Simulation summary

Task: estimate the LAK result for matlockite-type BaClF.
Answer: lattice constant a 4.431 Å and lattice constant c 7.273 Å
Experimentally, BaClF (P4/nmm) has a = 4.391 Å (PbFCl type).

Q: What does optB88-vdW give for Bi12SiO20 (I23)?
A: The isotropic shear modulus is 32.8 GPa, the isotropic Young's modulus is 83.5 GPa, the isotropic Poisson's ratio is 0.275, the elastic constant C11 is 125 GPa, the elastic constant C12 is 30.1 GPa and the elastic constant C13 is 30.1 GPa.
Experimentally, it has a shear modulus of 33 GPa, a Young's modulus of 84 GPa, a Poisson's ratio of 0.28, a C11 of 129.8 GPa and a C12 of 29.4 GPa (sillenite).

Task: estimate the r2SCAN0 result for MgAgAs-type ErPdSb (remark: 4f levels left out).
Answer: calculated band gap 1.07 eV
When it is measured, the band gap is 0.28 eV (polycrystal, Arrhenius slope of high-temperature resistivity).

Q: What does GGA-PBE give for CeCo3B2 (P6/mmm)?
A: The net magnetic moment is 0.00 μB/atom.

Task: estimate the HSE06+D3 result for brucite Mg(OH)₂ (P3̄m1, No. 164).
Answer: elastic constant C33 81.1 GPa, elastic constant C44 32.1 GPa and elastic constant C66 64.1 GPa
When it is measured, the C33 is 46.3 GPa (brucite, trigonal, single crystal, 300 K, Brillouin scattering) and the C44 is 21.7 GPa (brucite, trigonal, single crystal, 300 K, Brillouin scattering).

Q: What does GGA-PBE give for Yb (Fm3̄m, No. 225)?
A: The lattice constant a is 5.224 Å.
In the lab, it shows a = 5.46 Å (fcc, 298 K).

Q: What does HSE06 give for K4 Nb2 S11 (Pca2₁, No. 29)?
A: The calculated least direct gap is 2.33 eV.

Q: What does optB86b-vdW give for β-CdTeO3 (Pnma)?
A: The volume is 14.9 Å³/atom.
As measured, it has a volume of 14.95 Å³/atom (293 K, diffraction).

Q: What does HSE06 give for wolframite-type MnWO₄ (remark: in its own antiferromagnetic order)?
A: The net magnetic moment is 0.00 μB/atom.

Q: What does HSE06 give for Ba2 O15 P5 Rb1 (Pc, No. 7) (using the r²SCAN-relaxed structure)?
A: The calculated band gap is 7.12 eV.

Q: What does B3LYP give for dolerophanite (Cu₂O(SO₄))?
A: The lattice constant a is 9.520 Å, the lattice constant b is 6.436 Å, the lattice constant c is 7.895 Å and the cell angle β is 123.84 degrees.
Experimentally, it has a = 9.37, b = 6.319, c = 7.639 Å (on the paper's own axes).

Task: estimate the revPBE+D3 result for chrysoberyl (BeAl₂O₄).
Answer: volume 8.2 Å³/atom
In the lab, it shows a volume of 8.16 Å³/atom (diffraction).